Q: What does DFT (PBEsol) give for indium gold antimonide (In2Au3Sb5) [R3m, rhombohedral] (remark: without LO-TO splitting)?
A: The highest Γ-point phonon frequency is 168 1/cm.

Task: estimate the DFT (PBEsol) result for sodium actinium scandium selenide (Na2AcScSe4) [P2/m, monoclinic] (remark: without LO-TO splitting).
Answer: highest Γ-point phonon frequency 231 1/cm

Q: What does CHGNet 0.3.0 (machine-learned potential) give for CdPb4STe4 [R-3m, rhombohedral] (remark: without LO-TO splitting)?
A: The highest Γ-point phonon frequency is 196 1/cm.

Q: What does Stillinger-Weber (force field) give for Zn4S2SeTe [R3m, rhombohedral] (remark: without LO-TO splitting)?
A: The highest Γ-point phonon frequency is 446 1/cm.

Task: estimate the r2SCAN meta-GGA result for HfPtAg [I4mm] (remark: without LO-TO splitting).
Answer: highest Γ-point phonon frequency 185 1/cm

Task: estimate the DFT (PBEsol) result for cubic HgTe [F-43m, cubic] ((001) in-plane biaxial strain of -2.4%) (remark: without LO-TO splitting).
Answer: highest Γ-point phonon frequency 118 1/cm
When HgTe (zinc blende, F-43m) is measured, the highest zone-centre phonon is 116 cm⁻¹ (film, 1.5 K, resonant Raman scattering).

Task: estimate the DFT-LDA result for 1T-TiS2 [P-3m1] (-1% uniaxial strain along [11-20]) (remark: without LO-TO splitting).
Answer: highest Γ-point phonon frequency 395 1/cm

Q: What does DFT (PBEsol) give for KNa2SbSe3S [Cm] (remark: without LO-TO splitting)?
A: The highest Γ-point phonon frequency is 358 1/cm.

Q: What does DFT (PBEsol) give for VMo3 intermetallic [Fm-3m, cubic] (remark: without LO-TO splitting)?
A: The highest Γ-point phonon frequency is 279 1/cm.

Task: estimate the DFT (PBEsol) result for TiZn5 [Cmmm] (remark: without LO-TO splitting).
Answer: highest Γ-point phonon frequency 271 1/cm

Q: What does SevenNet-l3i5 (machine-learned potential) give for Zn3Cd4S6Se [R3m, rhombohedral] ((0001) in-plane biaxial strain of +1%) (remark: without LO-TO splitting)?
A: The highest Γ-point phonon frequency is 305 1/cm.

Task: estimate the SevenNet-l3i5 (machine-learned potential) result for Al4InN2P3 [R3m, rhombohedral] ((10-10) in-plane biaxial strain of +2%) (remark: without LO-TO splitting).
Answer: highest Γ-point phonon frequency 644 1/cm

Task: estimate the r2SCAN meta-GGA result for iridium silver telluride (IrAgTe4) [P2/m, monoclinic] (at 1 gigapascals) (remark: without LO-TO splitting).
Answer: highest Γ-point phonon frequency 186 1/cm

Task: estimate the r2SCAN meta-GGA result for CsIO3 [R3m, rhombohedral] (remark: without LO-TO splitting).
Answer: highest Γ-point phonon frequency 768 1/cm

Task: estimate the optPBE-vdW result for NaMg4PAs2 [P4/mmm] (remark: without LO-TO splitting).
Answer: highest Γ-point phonon frequency 317 1/cm

Task: estimate the DFT (PBEsol) result for SeO2 [P212121, orthorhombic] (remark: without LO-TO splitting).
Answer: highest Γ-point phonon frequency 926 1/cm

Q: What does r2SCAN meta-GGA give for Al2CuAsSe2 [I-4m2, tetragonal] (remark: without LO-TO splitting)?
A: The highest Γ-point phonon frequency is 406 1/cm.

Q: What does HSE06 hybrid DFT give for stannite ZnCu2GeS4 [I-42m, tetragonal] (ε_[001] = +0.8%, uniaxial) (remark: without LO-TO splitting)?
A: The highest Γ-point phonon frequency is 387 1/cm.

Task: estimate the DFT (PBEsol) result for Al4Ga2PNAs4 [Cm, monoclinic] (remark: without LO-TO splitting).
Answer: highest Γ-point phonon frequency 607 1/cm

Task: estimate the DFT (PBEsol) result for scandium telluride (Sc2Te) [I4/mmm, tetragonal] ((001) in-plane biaxial strain of +1.5%) (remark: without LO-TO splitting).
Answer: highest Γ-point phonon frequency 279 1/cm

Q: What does r2SCAN meta-GGA give for Mg2InN [R-3m] (remark: without LO-TO splitting)?
A: The highest Γ-point phonon frequency is 499 1/cm.

Q: What does r2SCAN meta-GGA give for SnAgBaNaS4 [I-4, tetragonal] (at 3 gigapascals) (remark: without LO-TO splitting)?
A: The highest Γ-point phonon frequency is 367 1/cm.

Q: What does DFT (PBEsol) give for rubidium thallium gallium selenide (Rb2TlGaSe6) [Cm, monoclinic] (remark: doubtful: differences from other cells or methods may come from unequal k-meshes, smearings or other settings; without LO-TO splitting)?
A: The highest Γ-point phonon frequency is 183 1/cm.

Q: What does PET-MAD-S 1.6 (machine-learned potential) give for CdZn3Hg2S5Se [Cm] (remark: without LO-TO splitting)?
A: The highest Γ-point phonon frequency is 316 1/cm.